DFT results

Formula; Symmetry; Case; observed; Method; Remark; Result
Ag2AlFeS4; I-4; -; -; SevenNet-l3i5 (machine-learned potential); -; volume 21.9 Å³/atom
SrCaGe2O6; P4/mmm; 1 + 1 superlattice; -; RPA@r²SCAN; -; energy of formation -2.48 eV/atom
CoFeTa4; I422; -; -; GGA-PBEsol; -; volume 15.1 Å³/atom
PbSe2Sn; -; 2D slab, 180°-twisted bilayer, Pb-on-Sn stacking; -; HSE06; doubtful; work function 5.52 eV
ordered AmOBr0.5Cl0.5; P21/m; superlattice, 2/2 stacking; -; GGA-PBEsol; -; volume 18.1 Å³/atom
Ga2PSb; Cm; -; -; r²SCAN; -; volume 24.3 Å³/atom
In2Ga2PN2Sb; P-4; 2 + 2 superlattice; -; r²SCAN; -; energy of formation -0.12 eV/atom
CoGaMnRh; F-43m; -; -; r²SCAN; -; "elastic constant C44 123.9 GPa; largest spin moment on one atom 3.495 μB; orbital moment of the most magnetic element 0.022 μB; Poisson's ratio (Hill average) 0.277; longitudinal speed of sound in a polycrystal 5.577 km/s; transverse speed of sound in a polycrystal 3.096 km/s"
Au2In2Sb; P-3m1; -; -; revTPSS; doubtful: it includes the strain energy of another functional's geometry; energy of formation -0.04 eV/atom
CaCo2Ga2; Fddd; -; -; r²SCAN+rVV10; -; density of states within about 0.4 eV of the Fermi level 0.604 states/eV per atom
Ga2Se2S; I41md; -; -; GGA-PBEsol; -; "hole mass (harmonic mean over directions) 0.382 m_e; shear modulus (Hill average) 10.38 GPa; Young's modulus (Hill average) 27.61 GPa; elastic constant C11 71.28 GPa; elastic constant C12 13.88 GPa; elastic constant C13 9.05 GPa"
bismuth oxide; P-3m1; -; Bi2O3 (monoclinic, P21/c): formation enthalpy -574 kJ/mol, or -1.19 eV/atom (298 K); SevenNet-0 (machine-learned potential); -; energy of formation -1.20 eV/atom
AsBaCo2Ga; Cmme; superlattice, 2/2 stacking; -; PET-OMat-S (machine-learned potential); -; energy of formation -0.39 eV/atom
Au3Cu3Pt2; P2/c; superlattice, 2/2 stacking; -; PET-OMAD-S (machine-learned potential); -; "shear modulus (Hill average) 45.02 GPa; Young's modulus (Hill average) 124.8 GPa; Poisson's ratio (Hill average) 0.387; longitudinal speed of sound in a polycrystal 3.810 km/s; transverse speed of sound in a polycrystal 1.639 km/s; elastic Debye temperature 226.0 K"
ordered Cu2GeSe1.5S1.5; Pmm2; superlattice, 1/1 stacking; -; r²SCAN; -; "density 5.096 g/cm³; mean distance to the nearest neighbour 2.299 Å; lattice constant a 3.868 Å; lattice constant b 11.39 Å; lattice constant c 5.416 Å; mean distance from S to its 4 nearest neighbours 2.288 Å"
IrGaSi; P2/m; 1 + 1 superlattice; -; r²SCAN; -; "mean distance from Ga to its 5 nearest neighbours 2.552 Å; mean distance from Si to its 5 nearest neighbours 2.547 Å"
PtRuV2; Pmmm; superlattice, 4/4 stacking; -; SevenNet-l3i5 (machine-learned potential); -; volume 14.0 Å³/atom
CaSb2O4; C2/m; -; -; revM06; -; calculated band gap 4.69 eV
AlCoGaSc4Zn; R-3m; superlattice, 2/2 stacking; -; BEEF-vdW; doubtful: it includes the strain energy of another functional's geometry; energy of formation -0.44 eV/atom
Pd6SeS; Amm2; 1 + 1 superlattice; -; r²SCAN; -; "density 9.561 g/cm³; mean distance to the nearest neighbour 2.359 Å; lattice constant a 6.343 Å; lattice constant b 7.542 Å; lattice constant c 5.443 Å; mean distance from S to its 6 nearest neighbours 2.371 Å"
ordered CdSe0.25Te0.75; P3m1; -; -; MN12-SX; -; calculated band gap 1.15 eV
SrNiRuSiGe; Imm2; 1 + 1 superlattice; -; LDA; doubtful: it includes the strain energy of another functional's geometry; energy of formation -0.60 eV/atom
Ag2CaGe2; I4/mmm; -; -; r²SCAN; -; density of states within about 0.4 eV of the Fermi level 0.294 states/eV per atom
tetragonal rutile tin dioxide; -; -; C44 103.7 GPa (single crystal), Poisson's ratio 0.29 (single crystal, Voigt-Reuss-Hill average of ultrasonic elastic constants), longitudinal speed of sound 7.02 km/s (rutile), transverse speed of sound 3.81 km/s, Debye temperature 570 K; rigid-ion Morse (force field); -; "elastic constant C44 125.5 GPa; Poisson's ratio (Hill average) 0.269; longitudinal speed of sound in a polycrystal 7.277 km/s; transverse speed of sound in a polycrystal 4.091 km/s; elastic Debye temperature 592.5 K"